Calculated properties

Q: What does LDA give for ScAl5N6 (P3m1)?
A: The electron effective mass is 0.97 m_e.

Task: estimate the PBEsol result for TaVO5 (P21/m).
Answer: volume 12.8 Å³/atom
When TaVO5 (Pnma) is measured, the volume is 16.19 Å³/atom (diffraction).

Task: estimate the PBEsol result for cubic Al4SbAs3 (P-43m, #215).
Answer: density 3.859 g/cm³, mean distance to the nearest neighbour 2.499 Å, lattice constant a 5.805 Å and mean distance from the Al site to its 4 nearest neighbours 2.515 Å

Q: What does PET-MAD-S 1.6 (machine-learned potential) give for cubic Zr3PbO4Cl6 (Fm-3m, #225) (at 12 GPa)?
A: The volume is 15.6 Å³/atom.

Task: estimate the r²SCAN result for orthorhombic AlCu3Ag4 (Pmm2, #25).
Answer: volume 14.9 Å³/atom

Task: estimate the PBE result for orthorhombic InNi2Sb (Pmma, #51) (-1% axial strain in the [001] direction).
Answer: lattice constant a 5.131 Å, lattice constant b 4.015 Å, lattice constant c 6.818 Å, density 8.370 g/cm³, mean distance to the nearest neighbour 2.588 Å and shortest distance from Ni to its first shell of neighbours 2.565 Å

Q: What does WC give for orthorhombic Al3CuNiCo (Cmcm, #63)?
A: The density of states within about 0.4 eV of the Fermi level is 0.487 states/eV per atom.

Task: estimate the PBE result for cubic perovskite strontium stannate.
Answer: Poisson's ratio (Hill average) 0.243, longitudinal speed of sound in a polycrystal 6.526 km/s, transverse speed of sound in a polycrystal 3.800 km/s and elastic Debye temperature 521.9 K

Task: estimate the PBE result for pyrargyrite (silver thioantimonite) (R3c, #161) (at 1 GPa).
Answer: theoretical band gap 0.78 eV
As measured, Ag3SbS3 (R3c) at ambient pressure has a band gap of 1.77 eV (single crystal, thermal gap from intrinsic conductivity, conductivity vs temperature).

Task: estimate the PBE+D3(BJ) result for monoclinic MoW2S3Se3 (Cm, #8).
Answer: volume 18.6 Å³/atom

Q: What does PBEsol give for HfMoN2 (P-6m2) (-4.5% biaxial strain in the (0001) plane)?
A: The density of states within about 0.2 eV of the Fermi level is 0.336 states/eV per atom, the mean Fermi velocity is 5.120 10⁵ m/s, the energy relative to the unstrained cell is 108.2 meV/atom and the mean in-plane stress, positive in tension is -34.11 GPa.

Q: What does r²SCAN give for B1 gallium nitride (remark: without LO-TO splitting)?
A: The highest zone-center phonon is 264 cm-1.
In experiments on GaN (F-43m), the highest zone-centre phonon is 552 cm⁻¹.

Q: What does PET-OMAD-S (machine-learned potential) give for C15 V2Ta (remark: without LO-TO splitting)?
A: The highest zone-center phonon is 387 cm-1.

Q: What does r²SCAN give for Sc2Sb2Se3Te3 (Cm) (at 4.5 GPa)?
A: The theoretical band gap is 0.43 eV.

Q: What does PBEsol give for cubic gallium antimonide (Fm-3m, #225)?
A: The volume is 23.1 Å³/atom.

Task: estimate the PBEsol result for tetragonal In4YN5 (I4/m, #87) ((001) in-plane biaxial strain of +1.5%).
Answer: hole mass (harmonic mean over directions) 0.543 m_e, energy relative to the unstrained cell 5.253 meV/atom and mean in-plane stress, positive in tension 4.335 GPa